Calculated properties

With r2SCAN+D3(BJ), we obtain for PtS₄Ta (space group P2/m) (at a pressure of 0.5 GPa) a volume of 19.6 Å³/atom.
Calculations on MoN₆Nb₅ (space group P6̄m2) ((0001) in-plane biaxial strain of -1.6%) with MACE-MPA-0 (machine-learned potential) yield a volume of 10.5 Å³/atom.
Calculations on Hf4S5Te3 (space group Cm) with PET-OMat-S (machine-learned potential) yield a volume of 26.4 Å³/atom.
With DFT (PBE), we obtain for HfZrO4 (space group P21/c) a volume of 12.9 Å³/atom.
Calculations on As₂Au₂Sr (space group P4/nmm) with DFT (PBE) yield a volume of 22.7 Å³/atom.
With CHGNet 0.3.0 (machine-learned potential), we obtain for SnSi2CGe2 (space group P3m1) (at 8 GPa) a volume of 16.2 Å³/atom.
Calculations on 3R-tantalum disulphide (at a pressure of 1 GPa) with r2SCAN+D3(BJ) yield a volume of 19.0 Å³/atom. Experiment gives TaS2 (Fmm2) at ambient pressure a volume of 35.06 Å³/atom (diffraction).
Calculations on C₂TaTi (space group P4/mmm) with TPSS yield a volume of 10.7 Å³/atom.
Calculations on AlGaS₃ (space group R32) with MACE-MPA-0 (machine-learned potential) yield a volume of 18.2 Å³/atom.
Calculations on Eu3GaO (space group Pm-3m) (-1.5% uniaxial strain along [111]) with DFT (PBE) yield a volume of 24.1 Å³/atom.
Calculations on Al₂LiNi (space group Fm3̄m) (at a pressure of 4 GPa) with DFT (LDA) yield a volume of 11.6 Å³/atom.
Calculations on zinc-blende cadmium monoxide ((001) in-plane biaxial strain of +1.5%) with LAK yield a volume of 17.3 Å³/atom. As measured, unstrained CdO (Fm-3m) has a volume of 12.95 Å³/atom (diffraction).
With DFT (PBEsol), we obtain for wurtzite BP (space group P63mc) (at 10 GPa) a volume of 10.9 Å³/atom. Experiment gives BP (F-43m) at ambient pressure a volume of 11.77 Å³/atom (diffraction).
Calculations on MoN₄W₂Zr (space group P2/m) with PET-OMAD-S (machine-learned potential) yield a volume of 10.4 Å³/atom.
With GFN1-xTB (tight binding), we obtain for Ge₁₃Si₃ (space group Cm) a volume of 23.9 Å³/atom.
With PET-OMat-S (machine-learned potential), we obtain for cubic trivanadium silicide ((001) in-plane biaxial strain of +2%) a volume of 13.2 Å³/atom. Measurements on unstrained V3Si (Pm-3n) find a volume of 13.15 Å³/atom (diffraction).
With MS2, we obtain for vanadium aluminium carbide MAX phase a volume of 11.9 Å³/atom.
Calculations on AuCuSn₂ (space group Imm2) (-1.5% strain applied along the [010] axis) with MACE-MPA-0 (machine-learned potential) yield a volume of 21.6 Å³/atom.
With DFT (r2SCAN), we obtain for beta-lithium aluminide a volume of 16.1 Å³/atom.
With BLYP, we obtain for O₉Pb₃SnTi₂ (space group Cm) (-3% strain applied along the [001] axis) a volume of 15.3 Å³/atom.
Calculations on Ag₃Li (space group I4/mmm) with DFT (LDA) yield a volume of 15.3 Å³/atom.
Calculations on O₁₂Te₃W (space group Pmm2) with rVV10 yield a volume of 12.3 Å³/atom.
With DFT (LDA), we obtain for anatase titanium(IV) oxide (space group I4₁/amd) a volume of 11.0 Å³/atom. When it is measured, the volume is 11.36 Å³/atom (diffraction).
Calculations on Cu2TlSe2 (space group I4/mmm) with DFT (PBEsol) yield a volume of 20.2 Å³/atom.
Calculations on InAlO2 (space group P4/mmm) with PBE+D3(BJ) yield a volume of 14.2 Å³/atom.
Calculations on InO₃Sc (space group R32) with DFT (PBEsol) yield a volume of 12.2 Å³/atom.
With DFT (r2SCAN), we obtain for IrRu (space group P4/mmm) a volume of 13.9 Å³/atom.
Calculations on NbW (space group P4/mmm) with PET-OMat-S (machine-learned potential) yield a volume of 17.5 Å³/atom.
Calculations on Ga₄SSe₃ (space group R3m) ((0001) in-plane biaxial strain of -0.8%) with PET-OMat-S+D3(BJ) (machine-learned potential) yield a volume of 23.4 Å³/atom.
With PET-OMAD-S (machine-learned potential), we obtain for hcp metallic silver (space group P6₃/mmc) ((0001) in-plane biaxial strain of -2.4%) a volume of 16.1 Å³/atom. In the lab, unstrained Ag (P63/mmc) shows a volume of 17.81 Å³/atom (diffraction).
With PET-OMAD-S+D3(BJ) (machine-learned potential), we obtain for Mo₄SSe₇ (space group Cm) (at a pressure of 4 GPa) a volume of 17.5 Å³/atom.
Calculations on InB2N3 (space group Fmm2) with rev-vdW-DF2 yield a volume of 12.3 Å³/atom.